C2 Pb1 Si1 (space group P3m1, no. 156)
functional: MACE-MPA-0 (machine-learned potential)
average volume per atom: 14.5 Å³/atom

Mg1 Os2 Sc1 Y4 (space group R-3m, no. 166)
functional: MS2
DOS within ~0.2 eV of EF: 0.715 states/eV per atom

As1 Hg3 I1 Se4, two-dimensional (2D) nanosheet, isotropic in-plane strain of +1%
functional: GLLB-SC
computed energy gap: 3.10 eV

Te2 W1, two-dimensional (2D) nanosheet
functional: GGA-PBE
average in-plane Young's modulus Y2D: 85.55 N/m

rock-salt CaS (space group Fm-3m)
functional: LDA
average volume per atom: 21.6 Å³/atom
experimental value: volume = 23.03 Å³/atom (diffraction)

Cl5 Nb1 (space group P2_1/c, no. 14)
functional: PBE+D3(BJ)
total energy with respect to the I4/m structure: -52.77 meV per atom

ordered Al0.25In0.75P (space group P-43m, no. 215)
functional: GGA-PBEsol
frequency of the lowest Γ-point optical mode (negative values denote imaginary frequencies): 61.08 cm^-1
birefringence Δn (ne − no): 0.000

MnFe5Se6 (space group P-3m1)
functional: LDA
average volume per atom: 13.6 Å³/atom

ordered Mn3Sn0.5Ge0.5 (space group P4/mmm, no. 123), +1.5% uniaxial strain parallel to [100]
functional: GGA-PBE
remark: not the ground state
average volume per atom: 13.3 Å³/atom

Cl3 Y1 (space group P6_3/m, no. 176), at 2 GPa
functional: vdW-DF-C09
electron effective mass m*: 1.08 m_e

Mo2 Te8 Ti1 W1 (space group Pmm2, no. 25)
functional: rev-vdW-DF2
heat of formation: -0.27 eV atom⁻¹

B4 Co2 Mo1 (space group Immm, no. 71)
functional: LDA
DOS within ~0.2 eV of EF: 0.274 states/eV per atom

Cu1 Ga1 O8 W2 (space group P2, no. 3), -1.2% uniaxial strain parallel to [001]
functional: GGA-PBEsol
average volume per atom: 10.6 Å³/atom

alpha-GeTe (space group R3m, no. 160)
functional: PET-MAD-S 1.6 (machine-learned potential)
average volume per atom: 27.8 Å³/atom
experimental value: GeTe (Fm-3m): volume = 26.81 Å³/atom (diffraction)

B2 CuZn, -2.4% (110) biaxial strain
functional: revTPSS
DOS within ~0.2 eV of EF: 0.241 states/eV per atom
⟨vF⟩: 13.08 10⁵ m/s

α-Sn
functional: r²SCAN
remark: doubtful: it includes the strain energy of another functional's geometry
ΔE with respect to the β-tin structure: -124.2 meV per atom

Li4MnF8 (space group P2)
functional: PBE+U
heat of formation: -2.94 eV atom⁻¹

Fe1 H1 O2 (space group Pnma, no. 62)
functional: GGA-PBEsol
unit-cell edge length a: 9.486 Å
lattice parameter b: 2.788 Å
c-axis lattice parameter: 4.324 Å
mass per unit volume: 5.161 g/cm^3
mean nearest-neighbor separation: 1.356 Å
shortest distance between iron and a neighbouring atom: 1.870 Å
experimental value: Fe1 H1 O2 (goethite, Pnma): density = 4.28 g/cm³ (specific gravity)

Nb2 P3 Ta1 (space group C2/m, no. 12)
functional: PET-OMat-S (machine-learned potential)
frequency of the lowest Γ-point optical mode (negative values denote imaginary frequencies): 73.09 cm^-1

MgSO4 (space group Cmcm), -1% biaxial strain in the (001) plane
functional: PET-MAD-S 1.6 (machine-learned potential)
strain energy per atom: 1.383 meV per atom
mean in-plane stress (negative in compression): -2.053 GPa

As2 Ga4 P1 Sb1 (space group Amm2, no. 38)
functional: GFN1-xTB (tight binding)
frequency of the lowest Γ-point optical mode (negative values denote imaginary frequencies): 26.22 cm^-1

RhNi2Al3 (space group P-3m1)
functional: RPBE
computed energy gap: 0.00 eV

C1 Ga2 S1 (space group R3m, no. 160), -2% uniaxial strain parallel to [0001]
functional: r2SCAN+D3(BJ)
strain energy per atom: 3.564 meV per atom
stress along the uniaxial loading direction (positive for tension): -3.573 GPa

purple plague (AuAl2) (space group Fm-3m), -0.8% uniaxial strain along [001]
functional: EAM (force field)
strain energy per atom: -0.166 meV per atom
stress along the uniaxial loading direction (positive for tension): 0.329 GPa

Ti3NbB4 (space group Pm), -3.6% biaxial strain in the (010) plane
functional: GGA-PBEsol
computed energy gap: 0.00 eV

Al2 Ga1 In4 P7 (space group R3m, no. 160), -1.5% uniaxial strain parallel to [11-20]
functional: GGA-PBE
average volume per atom: 23.8 Å³/atom

AlB2-type ThAl2, +1.2% uniaxial strain parallel to [0001]
functional: r2SCAN+rVV10
DOS within ~0.2 eV of EF: 0.193 states/eV per atom
⟨vF⟩: 4.551 10⁵ m/s

zincblende GaP (space group F-43m, no. 216), -3% (001) biaxial strain
functional: HSE06@PBE
computed energy gap: 1.98 eV
experimental value: unstrained GaP (F-43m): band gap = 2.26 eV (approximate)

YLaCo2Si2 (space group P4mm), at 4 GPa
functional: GGA-PBEsol
unit-cell edge length a: 3.897 Å
c-axis lattice parameter: 6.815 Å
mass per unit volume: 6.446 g/cm^3
mean nearest-neighbor separation: 2.494 Å
minimum first-shell distance around Y: 2.854 Å
longest Y–neighbour distance in the first coordination sphere: 3.269 Å

Sn4S6TeSe (space group Pm)
functional: PBE+D3(BJ)
DOS within ~0.4 eV of EF: 0.118 states/eV per atom

ordered Ge2.5Si0.5N4 (space group Pm, no. 6), -1% (100) biaxial strain
functional: GGA-PBEsol
strain energy per atom: 2.716 meV per atom
mean in-plane stress (negative in compression): -3.634 GPa

Hf1 Nb1 O8 Zr2 (space group P-4m2, no. 115), -2% (110) biaxial strain
functional: GGA-PBEsol
unit-cell edge length a: 3.547 Å
c-axis lattice parameter: 10.02 Å
mass per unit volume: 7.669 g/cm^3
mean nearest-neighbor separation: 2.063 Å
minimum first-shell distance around Zr: 2.072 Å
longest Zr–neighbour distance in the first coordination sphere: 2.074 Å